| compound | symmetry | case | lab value | theory | remark | result |
|---|---|---|---|---|---|---|
| LaCl2Br | R-3m, #166 | - | - | HSE06+D3 | - | min. optical phonon freq. at Γ (imag. as negative) 38.07 cm-1 |
| BaCoF6 | R-3m, #166 | - | - | mBEEF | - | calculated band gap E_g 0.87 eV |
| Ca2AgInTe4 | I-42m | - | - | PBEsol | - | calculated min. direct gap 1.228 eV |
| alpha-Hf | - | - | - | HSE06 | - | min. optical phonon freq. at Γ (imag. as negative) 57.33 cm-1 |
| Cd3Mg2STe4 | R3m | - | - | HSE06 | - | lattice constant a 4.519 Å; unit cell dimension c 55.15 Å; ρ 4.742 g/cm^3; nearest-neighbor distance averaged over all atoms 2.712 Å |
| Rb2AuCl | Cmcm | - | - | r2SCAN | - | CBM effective mass 0.57 m_e |
| TiNi2 | Cmcm, #63 | - | - | r2SCAN+rVV10 | - | volume per atom 12.0 Å³ per atom |
| MgCN2 | R-3m, #166 | +1% biaxial strain in the (11-20) plane | - | r2SCAN | - | min. optical phonon freq. at Γ (imag. as negative) 252.2 cm-1; κ_lat ⊥ c at 300 K 23.03 W m-1 K-1 |
| Ag2CuIn | F-43m, #216 | - | - | HSE06 | - | calculated band gap E_g 0.00 eV |
| Ga5N2As3 | R3m, #160 | - | - | r2SCAN | without LO-TO splitting | highest-frequency Γ mode without LO–TO splitting 627 cm-1 |
| TaW2C2 | Immm | - | - | OFR2 | - | volume per atom 12.0 Å³ per atom |
| VW2S4 | C2/m, #12 | - | - | HSE06 | - | volume per atom 16.6 Å³ per atom |
| Ga2AlPAs2 | I-4m2, #119 | at 0.5 GPa | - | PET-OMat-S (machine-learned potential) | - | κ_l,avg (300 K) 34.22 W m-1 K-1; κ_lat ⊥ c at 300 K 38.44 W m-1 K-1; lattice thermal conductivity (κ_xx + κ_yy + κ_zz)/3 at 300 K with one isotope per element 34.92 W m-1 K-1 |
| AgGaO2 | I-42d | -2.4% uniaxial strain along [110] | unstrained AgGaO2 (Pna21): volume = 13.59 Å³/atom (293 K, diffraction) | SevenNet-0 (machine-learned potential) | - | volume per atom 14.0 Å³ per atom |
| L21 NbFe2Al | - | +2% biaxial strain in the (110) plane, other dimensions held | - | LDA | - | energy difference ΔE with respect to the unstrained lattice 16.15 meV/atom; average of the two in-plane principal stresses (tension taken as positive) 10.47 GPa |
| CoNi3Cu2Sn2 | Fmmm | at 1.5 GPa | - | WC | - | volume per atom 12.7 Å³ per atom |
| 1T-HfS2 | P-3m1, #164 | - | - | PET-MAD-S 1.6+D3(BJ) (machine-learned potential) | - | volume per atom 22.4 Å³ per atom |
| Mg2Sc2Cu | I4/mmm, #139 | -1% uniaxial strain along [100] | - | r2SCAN+rVV10 | - | DOS within ~0.2 eV of E_F 0.655 states/eV per atom |
| HfTaZn2 | P4/mmm | - | - | HSE12 | - | DOS within ~0.2 eV of E_F 0.407 states/eV per atom; average electron speed at the Fermi level 6.049 10⁵ m/s |
| Pd7Al | Fm-3m, #225 | - | - | PBEsol | without LO-TO splitting | highest-frequency Γ mode without LO–TO splitting 252 cm-1 |
| Rb2AgRhF6 | Fm-3m, #225 | - | - | B1WC | - | calculated band gap E_g 3.36 eV |
| Zr3ON | R-3, #148 | - | - | HSE06 | - | volume per atom 14.2 Å³ per atom |
| LaCr2Ge2C | P4/mmm, #123 | - | - | rev-vdW-DF2 | - | magnetic moment per atom 0.42 μB per atom |
| TaTiMo10 | P-1 | - | - | AM05 | doubtful: it includes the strain energy of another functional's geometry | formation enthalpy -0.10 eV atom⁻¹ |
| ordered Hf0.5Zr0.5O2 | P-4m2, #115 | - | - | SCAN+rVV10 | - | volume per atom 11.0 Å³ per atom |
| NaCdPSe4 | I-4, #82 | - | - | r2SCAN | - | min. optical phonon freq. at Γ (imag. as negative) 20.58 cm-1; orientationally averaged electronic relative permittivity ε_r,∞ 4.667; orientationally averaged refractive index in the long-wavelength limit 2.160; Δn (n_e − n_o) -0.014 |
| ordered Si0.5Ge0.125Sn0.375 | P2, #3 | +1.2% uniaxial strain along [001] | - | PBEsol | - | min. optical phonon freq. at Γ (imag. as negative) 48.56 cm-1 |
| ScAl3N4 | P3m1 | -1% biaxial strain in the (0001) plane | - | DD-RSH-CAM | - | calculated min. direct gap 4.991 eV |
| FeS | P4/nmm, #129 | - | - | HISS | - | DOS within ~0.2 eV of E_F 0.297 states/eV per atom; average electron speed at the Fermi level 4.816 10⁵ m/s |
| zinc-blende BeSe | F-43m | +0.5% biaxial strain in the (001) plane | - | PET-OMat-S (machine-learned potential) | - | volume per atom 17.5 Å³ per atom |
| LiTaRuSi | F-43m, #216 | - | - | HSE06 | - | calculated band gap E_g 1.15 eV |
| Cu3P | P6322 | - | Cu3P (P63cm): volume = 12.61 Å³/atom (diffraction) | r2SCAN | - | volume per atom 13.9 Å³ per atom |